DFT results

compound & symmetry & case & functional & remark & theoretical bandgap energy [eV] & expt. \\
\hline
cinnabar (HgS) & - & -4.5% biaxial strain parallel to (10-10) & LDA & - & 1.1 & unstrained HgS (red HgS, P3121): band gap 2.1 eV \\
K2NiF4-type Ca2SiO4 & - & +2% (100) biaxial strain, out-of-plane dimension fixed & HSE06 & - & 6.1 & - \\
ordered SrZr0.5Ti0.5O3 & C2/m & +1.6% biaxial strain parallel to (001) & AM05 & - & 2.6 & - \\
HP1-SiS2 & P21/c & at p = 2 GPa & r2SCAN50 & - & 6.4 & - \\
potassium silver yttrium chloride (KAg2YCl6) & R-3 & - & r2SCAN0 & - & 5.9 & - \\
Ba2SrH3O3Br3 & R3 & ε = +2% along [11-20], all other strain components zero & r2SCAN & - & 4.8 & - \\
Ga2GeO5 & Cmcm & - & r2SCAN+D3(BJ) & - & 3.5 & - \\
L12 NbIr3 & - & +2.25% (001) biaxial strain, out-of-plane dimension fixed & LDA (VWN) & - & 0.0 & - \\
bromellite (BeO) & - & - & HISS & - & 10.9 & band gap 10.6 eV (wurtzite) \\
P2S3 & P-1 & on the lattice of As2S3 & rVV10 & - & 1.7 & - \\
ZrWGeS6 & P3m1 & - & HSE06 & - & 0.0 & - \\
Zr3SSe5 & P3m1 & at p = 1 GPa & GW (G0W0 from HSE06) & - & 1.1 & - \\
lanthanum aluminum lutetium oxide (LaAl2LuO6) & P3m1 & - & PBEsol & - & 2.5 & - \\
rubidium gold fluoride (Rb2AuF) & R-3m & - & HSE06 & - & 2.4 & - \\
Ca3AsFBr2 & P4/mmm & - & MS2 & - & 2.2 & - \\
Y-Sc-Cu-Ag compound YScCuAg & F-43m & - & LDA (VWN) & - & 0.0 & - \\
yttrium silver sulfide (YAgS2) & P3m1 & - & r2SCANh & - & 3.0 & - \\
strontium lead phosphide (SrPbP) & P4/nmm & - & OFR2 & - & 0.0 & - \\
Ga3InNAs3 & Amm2 & - & HSE06 & - & 0.0 & - \\
FeB & Cmcm & - & HSE06 & - & 0.0 & FeB (Pnma): band gap 0 eV (a metal, no gap) \\
zinc vanadium oxide (ZnV2O6) & C2 & - & optB86b-vdW & doubtful: a label or description may not fit the structure that was computed & 2.5 & ZnV2O6 (C2/m): band gap 2.09 eV (powder, diffuse reflectance) \\
Fe-Co-Sn compound Fe2Co3Sn & P-3m1 & - & HSE06 & - & 0.0 & - \\
InGa3NP2As & Pmm2 & - & HSE06 & - & 0.7 & - \\
cesium beryllium bromide (CsBeBr3) & C2/m & - & RS-DDH & - & 7.5 & - \\